According to GGA-PBE, TiTaO4 (space group I-4m2) (-1% uniaxial strain along [100]) has a volume of 13 Å³ per atom. At the GGA-PBE level, orthorhombic ZrSiO4 (space group Cmmm, no. 65) shows a volume of 11 Å³ per atom. In the lab, ZrSiO4 (I41/amd) shows a volume of 10.94 Å³/atom (diffraction). According to MACE-MPA-0 (machine-learned potential), rhombohedral Ni4GeSi3 (space group R3, no. 146) has a formation energy of -0.4 eV atom⁻¹. At the rigid-ion Morse (force field) level, tetragonal SnSiO4 (space group I4_1/a, no. 88) shows a volume of 10 Å³ per atom. According to r²SCAN+rVV10, monoclinic ScTaCl8 (scandium tantalum chloride) (space group P2, no. 3) (+1% biaxial strain in the (001) plane) has a computed VBM–CBM gap of 2.3 eV. At the GGA-PBE level, tetragonal BaCaOSe (space group P4/mmm, no. 123) shows a lattice constant a of 4.000 angstrom, a cell parameter along the c axis of 6.389 angstrom, a crystal density of 4.423 g/cm^3, a mean NN distance of 2.829 angstrom, a d_min(Ca–first shell) of 2.829 angstrom and a maximum distance from Ca to its first-shell neighbors of 3.195 angstrom. At the GGA-PBEsol level, CoFe (space group Imma) (started as Imma) shows a net magnetic moment μ of 2.2 μB/atom. As measured, CoFe (ordered CsCl type, Pm-3m) has a saturation moment per atom of 2.5 μB (298 K, atomically ordered, approximate value). At the MACE-MPA-0 (machine-learned potential) level, rhombohedral MnSnSe3 (manganese tin selenide) (space group R3, no. 146) (+2% uniaxial strain along [0001]) shows a volume of 25 Å³ per atom. At the r²SCAN level, hexagonal Mn2BiCl (manganese bismuth chloride) (space group P-6m2, no. 187) shows a largest on-site spin moment of 4.259 μB. According to r²SCAN, trigonal Hf2TiO6 (hafnium titanium oxide) (space group P-3m1, no. 164) has a volume of 10 Å³ per atom. According to AM05, cubic KLaTi2O6 (potassium lanthanum titanium oxide) (space group Fm-3m, no. 225) (remark: doubtful) has a hole conductivity effective mass (directional harmonic mean) of 1.219 m_e. At the GGA-PBE level, B2NP (space group R3m) shows a computed VBM–CBM gap of 0.3 eV. At the PBE+D3(BJ) level, monoclinic In2TeSe (space group Cm, no. 8) (Cm order with 48% unlike pairs) shows a computed VBM–CBM gap of 0.2 eV. According to GGA-PBE, a nanosheet of TiSnSe4 (titanium tin selenide) (+4.8% biaxial strain in its plane) has a vacuum work function of 6.0 eV. At the HSE06@PBE level, rhombohedral MgCdS2 (magnesium cadmium sulfide) (space group R3m, no. 160) (-1.5% biaxial strain in the (10-10) plane) shows a computed smallest direct gap of 2.881 eV. At the LAK level, ZrHfO4 (space group Cmmm) (remark: doubtful: it includes the strain energy of another functional's geometry) shows a formation energy of -3.9 eV atom⁻¹.